Simulation summary

## Sr₃Hf₂PbO₉ [P3̄m1, No. 164]
PBE0@PBE results
computed direct band gap: 5.852 eV

## 33R-SiC, -3% strain applied along the [112̄0] axis
PET-OMat-S (machine-learned potential) results
elastic strain energy: 14.19 meV per atom
uniaxial stress (+ tensile, − compressive): -14.79 GPa

## SrCo₂As₂ [I4/mmm, No. 139], +2.25% [001]/[110] shear strain
MACE-MPA-0 (machine-learned potential) results
elastic strain energy: 0.846 meV per atom
shear component of the stress tensor: 0.658 GPa

## rock-salt ZrN [Fm-3m], +3% biaxial strain in the (001) plane
SCAN results
V/N: 12.6 Å³/atom
observed: unstrained ZrN (Fm-3m): volume 11.99 Å³/atom (diffraction)

## Fe2Ni2N [Cmmm]
DFT (PBEsol) results
total magnetic moment per atom: 0.97 μ_B/atom

## HfMnGe [P6̄2m, No. 189], +1.5% strain applied along the [0001] axis
DFT (PBEsol) results
DOS near EF (about ±0.2 eV): 0.879 states/eV per atom
elastic strain energy: 1.696 meV per atom
uniaxial stress (+ tensile, − compressive): 1.925 GPa

## K₂Hg₃Sn₂S₈ [C2, No. 5]
PET-OMat-S (machine-learned potential) results
heat of formation: -0.54 eV/atom

## PbCdBr₄ [P2/m, No. 10]
rev-vdW-DF2 results
calculated density: 5.507 g/cm³
mean distance to the closest neighbouring atom: 2.863 angstrom
a-axis lattice constant: 6.261 angstrom
cell length b: 4.156 angstrom
cell length c: 7.408 angstrom
lattice parameter β (conventional cell): 91.12 °

## GeBiInTe₄ [I4̄m2, No. 119], P = 4 GPa
MACE-MPA-0 (machine-learned potential) results
V/N: 30.3 Å³/atom

## Co2CdZnO4 [Cm]
DFT (PBE) results
remark: not the ground state
heat of formation: -0.87 eV/atom

## Ti₃Ta₃Al₂C₄ [P3m1, No. 156]
MACE-MPA-0 (machine-learned potential) results
V/N: 12.8 Å³/atom

## CoPt₃Ni₄Si₈ [Pm, No. 6]
DFT (PBE) results
V/N: 13.4 Å³/atom

## YScGa4N6 [Cm], -2.4% biaxial strain in the (001) plane
MACE-MPA-0 (machine-learned potential) results
V/N: 12.6 Å³/atom

## rock-salt PbTe [Fm-3m], +2.4% uniaxial strain along [001]
CHGNet 0.3.0 (machine-learned potential) results
elastic strain energy: 0.784 meV per atom
uniaxial stress (+ tensile, − compressive): 0.250 GPa

## Cr2O3 [R-3c], +1% biaxial strain in the (11-20) plane
PET-OMat-S (machine-learned potential) results
elastic strain energy: 2.152 meV per atom
mean in-plane stress σ∥ (positive = tensile): 3.341 GPa

## Ru₂IrNiAl₄ [R3̄m, No. 166]
DFT (PBE) results
DOS near EF (about ±0.2 eV): 0.186 states/eV per atom